First-principles data

[r2SCAN meta-GGA] monoclinic ordered Mg0.25Zn0.75O (P2_1/m), neutral zinc vacancy (V_Zn) (site 1 of 3), simulation box of 32 atoms: calculated widest gap in the density of states around E_F = 2.418 eV, calculated gap between the highest occupied and lowest unoccupied levels = 0.000 eV [experiment: Mg0.25Zn0.75O (alloy, P63mc): band gap = 3.83 eV (film, optical absorption)]
[r²SCAN+rVV10] monoclinic TaMo2RuGe8 (Pm), neutral boron interstitial defect (B_i), 24-atom supercell, elemental reference states: E_f = 2.12 eV
[DFT (PBEsol)] stannite Cu2ZnSnS4, sodium on the zinc site (Na_Zn), substitution level 1/4: ΔE_sub = 0.23 eV
[BEEF-vdW] tetragonal HfPd9Zn2 (P4/mmm): density of states within about 0.4 eV of the Fermi energy = 0.830 states/eV per atom
[SCAN] MgMoPt6 (P4/mmm): density of states within about 0.4 eV of the Fermi energy = 0.655 states/eV per atom
[PET-OMat-S (machine-learned potential)] tetragonal HfMn4P2(0 0 1) (P4_2/mnm), t_film = 9.0 Å: surface energy σ = 2.47 J/m²
[r²SCAN+rVV10] orthorhombic V2NbMoTe8 (Pmm2), tin on the vanadium site (Sn_V) (site 1 of 2), substitution level 1/4 (remark: doubtful): total spin magnetic moment of the cell = 5.17 μB
[HSE06 hybrid DFT] Nb3N (Pnma), Hf substituting for Nb (14-fold site), 1 in 24: ΔE_sub = -0.16 eV
[r2SCAN meta-GGA] monoclinic TiNb11 (P2/m): a = 4.660 Å, unit-cell parameter b = 6.594 Å, unit-cell edge length c = 7.380 Å, ρ = 8.253 g cm⁻³, average nearest-neighbour interatomic distance = 2.841 Å, average distance from Ti to its 8 nearest neighbors = 2.873 Å
[DFT (PBEsol)] orthorhombic Pd11Au4In9 (Cmmm), neutral native gold interstitial (Au_i), simulation box of 48 atoms: density of states within about 0.4 eV of the Fermi energy = 0.350 states/eV per atom
[rMS-RPBEl] monoclinic KGaCr2O8 (C2/m), nitrogen on the oxygen site (N_O) (site 1 of 3), substitution level 1/24: total spin magnetic moment of the cell = 1.003 μB, largest local spin magnetic moment μ_spin = 0.569 μB
[DFT (PBEsol)] tetragonal Nb5Mo3 (P4/mmm) (remark: without LO-TO splitting): highest phonon wavenumber at q = 0 (without LO–TO splitting) = 257 cm-1
[HISS] tetragonal YPt3As(1 0 0) (I4mm), t_film = 4.0 Å: calculated E_g = 0.00 eV
[HISS] TaMn (Pm-3m), (110) surface, 8.6 Å film: electron work function = 4.87 eV
[HSE06 hybrid DFT] La2CuSi (R3m), neutral Si vacancy, 32-atom cell: density of states within about 0.4 eV of the Fermi energy = 0.696 states/eV per atom
[SG4] orthorhombic SrMg2Rh (Cmcm), calcium on the magnesium site (Ca_Mg), substitution level 1/16: density of states within about 0.4 eV of the Fermi energy = 0.523 states/eV per atom
[HSE06+BSE] Cu2CrS4 (I-42m), sheet, 2 layers: ground-state direct-exciton binding energy = 0.623 eV, energy of the first bright exciton = 1.379 eV
[r2SCAN meta-GGA] tetragonal Ba2VO4(0 0 1) (I4/mmm), t_film = 19.9 Å: VBM depth below vacuum = 0.97 eV
[revM11] normal spinel MgAl2O4: calculated widest gap in the density of states around E_F = 13.08 eV, calculated gap between the highest occupied and lowest unoccupied levels = 13.08 eV
[HSE06 hybrid DFT] cubic IrPt3 (Pm-3m), nickel on the iridium site (Ni_Ir), substitution level 1/8 (remark: doubtful: it includes the strain energy of another functional's geometry): ΔE_sub = -0.36 eV
[DFT (PBEsol)] CdAt2, freestanding sheet: E_vac − E_CBM = 3.81 eV
[r²SCAN+SOC] Zr3IrN (Cmcm), neutral Zr-on-Ir antisite, 30-atom cell: density of states within about 0.4 eV of the Fermi energy = 0.590 states/eV per atom
[GAM] Sr2PbO4-type Cd2SnO4, nickel on the tin site (Ni_Sn), substitution level 1/4 (remark: doubtful: it includes the strain energy of another functional's geometry): ΔE_sub = 4.71 eV
[DFT (PBEsol)] tetragonal Ga2Se2Te (I4_1md), platinum on the gallium site (Pt_Ga), substitution level 1/16: ΔE_sub = 2.21 eV
[MACE-MPA-0 (machine-learned potential)] monoclinic Pb6Sn2Se7Te (Pm), neutral native tin interstitial (Sn_i), 32-atom supercell, elemental reference states: E_f = 1.59 eV
[DD-r²SCANH] trigonal MgPb2Se3 (P-3m1): calculated widest gap in the density of states around E_F = 0.781 eV, calculated gap between the highest occupied and lowest unoccupied levels = 0.781 eV
[DFT (PBEsol)] tetragonal Ba2Au2Al6Si3 (I4mm), neutral aluminum vacancy (V_Al) (5-fold site), simulation box of 26 atoms: density of states within about 0.4 eV of the Fermi energy = 0.338 states/eV per atom
[r2SCAN meta-GGA] AgCu2 (I4/mmm): density of states within about 0.2 eV of the Fermi energy = 0.273 states/eV per atom, mean Fermi speed = 10.88 10⁵ m/s
[DFT-LDA] rhombohedral PdAu2(11-20) (R-3m), t_film = 5.7 Å: density of states within about 0.2 eV of the Fermi energy = 0.576 states/eV per atom
[DD-r²SCANH] rutile SnO2, molybdenum on the tin site (Mo_Sn), substitution level 1/8: calculated gap between the highest occupied and lowest unoccupied levels = 1.988 eV, total spin magnetic moment of the cell = 1.999 μB, largest local spin magnetic moment μ_spin = 1.718 μB
[DFT (PBEsol)] Sr3Sn5 (Cmcm): elastic-constant Debye temperature T_D = 204.5 K
[SevenNet-l3i5 (machine-learned potential)] orthorhombic Rb2IBrF2 (Cmcm): average volume per atom = 29.6 Å³ per atom